DFT results

Ge2 Si6 Ta1 W3 in Cm by PET-MAD-S 1.6 (machine-learned potential) (remark: without LO-TO splitting) → highest-frequency Γ mode without LO–TO splitting 407 cm-1
O3 Si1 Zn1 in C2/m by MACE-MPA-0 (machine-learned potential) (remark: without LO-TO splitting) → highest-frequency Γ mode without LO–TO splitting 807 cm-1
La1 Pd2 Si1 in R-3m by PET-OMat-S (machine-learned potential) (remark: without LO-TO splitting) → highest-frequency Γ mode without LO–TO splitting 276 cm-1
Ta1 Zr1 in P-3m1 by EAM (force field) (remark: doubtful: it relaxed to a cell whose proportions differ from the given one's by over 8%; without LO-TO splitting) → highest-frequency Γ mode without LO–TO splitting 178 cm-1
Mo1 Re1 in Pm-3m by PET-OMAD-S (machine-learned potential) (remark: without LO-TO splitting) → highest-frequency Γ mode without LO–TO splitting 80 cm-1
Cs3Ta2NbO9 in P-3m1 by SevenNet-l3i5 (machine-learned potential) (remark: without LO-TO splitting) → highest-frequency Γ mode without LO–TO splitting 699 cm-1
Sn2GeSiO8 in Cmm2 by DFT-PBEsol (remark: without LO-TO splitting) → highest-frequency Γ mode without LO–TO splitting 811 cm-1
marcasite FeTe2 in Pnnm, +2% axial strain in the [010] direction by DFT-PBE (remark: without LO-TO splitting) → highest-frequency Γ mode without LO–TO splitting 261 cm-1
B4 Cr1 Sc1 in Pmmm by MACE-MPA-0 (machine-learned potential) (remark: without LO-TO splitting) → highest-frequency Γ mode without LO–TO splitting 952 cm-1
O2 Ti1 in P3221, -0.8% (0001) biaxial strain by DFT-PBEsol (remark: without LO-TO splitting) → highest-frequency Γ mode without LO–TO splitting 980 cm-1 [measured: unstrained O2 Ti1 (rutile, P42/mnm): highest zone-centre phonon 826 cm⁻¹ (Raman)]
C1 Mg1 Se1 Zr1 in P3m1 by DFT-PBE (remark: without LO-TO splitting) → highest-frequency Γ mode without LO–TO splitting 761 cm-1
trigonal Te in P3121, +2.4% [1-100] uniaxial strain, lateral dimensions fixed by MACE-MPA-0+D3(BJ) (machine-learned potential) (remark: doubtful: it relaxed to a cell whose proportions differ from the given one's by over 8%; without LO-TO splitting) → highest-frequency Γ mode without LO–TO splitting 92 cm-1 [measured: unstrained Te (P3221): highest zone-centre phonon 141 cm⁻¹ (Raman at room temperature)]